With OFR2, we obtain for a (100)-oriented slab of TiNi2Al5 intermetallic (thickness ≈ 8 Å, indices referred to the ordered cell, Pt substituted for the outermost Al) an electron work function of 4.69 eV.
With rev-vdW-DF2, we obtain for a (100) slab of lanthanum platinum germanide (LaPtGe3) (P2/m) (8.5 Å thick film) an electron work function of 3.97 eV.
Calculations on the (11-20) surface of Be2Hf (P6/mmm) (3.8 Å film) with r2SCAN meta-GGA yield an electron work function of 4.23 eV.
Calculations on a (10-11) film of YSi2 (about 8 Å thick) with r2SCAN meta-GGA yield an electron work function of 4.09 eV.
With GGA-PBEsol, we obtain for a (110) slab of Ru2RhPt intermetallic (P4mm) (5.7 Å thick film) an electron work function of 5.16 eV.
Calculations on the (101) surface of MgPt5Zn4 (P4/mmm) (8.5 Å film) with GGA-PBEsol yield an electron work function of 4.44 eV.
With GGA-PBEsol, we obtain for the Sc5PS4 (001) surface (Immm) (9.1 Å thick film) an electron work function of 3.11 eV.
With MVS, we obtain for a (111)-oriented slab of YbTl3 intermetallic (approximately 8 Å thick) an electron work function of 3.62 eV.
With r2SCAN meta-GGA, we obtain for a (11-20) slab of BaCa2Zn2Ga2 intermetallic (R-3m) (9.1 Å thick film) an electron work function of 3.11 eV.
Calculations on a (10-10) slab of SrLa2 intermetallic (P-3m1) (9.8 Å thick film) with r²SCAN+SOC yield an electron work function of 2.81 eV.
Calculations on a (110) slab of Y4ScCu5 intermetallic (P4/mmm) (4.8 Å thick film) with HSE06 hybrid DFT yield an electron work function of 3.30 eV.
Calculations on a (100) slab of lanthanum manganese silicide (LaMnSi) (P4/nmm) (6.0 Å thick film) with GGA-PBEsol yield an electron work function of 2.77 eV. In the lab, LaMnSi (P4/nmm) shows a work function of 3.2 eV.
Calculations on a (110) slab of indium tin selenide (InSn3Se4) (P4/mmm) (11.8 Å thick film) with r2SCAN meta-GGA yield an electron work function of 4.08 eV.
Calculations on a (100)-oriented slab of HfAgZn intermetallic (film thickness ~8 Å, plane indexed on the ordered lattice) with vdW-DF yield an electron work function of 3.40 eV.
Calculations on a (110) slab of TaW2Mo intermetallic (Fm-3m) (4.5 Å thick film) with HSE03+SOC yield an electron work function of 4.60 eV.
Calculations on a (010) slab of Hf2IrPd intermetallic (Cmcm) (9.6 Å thick film) with HSE06 hybrid DFT yield an electron work function of 3.74 eV.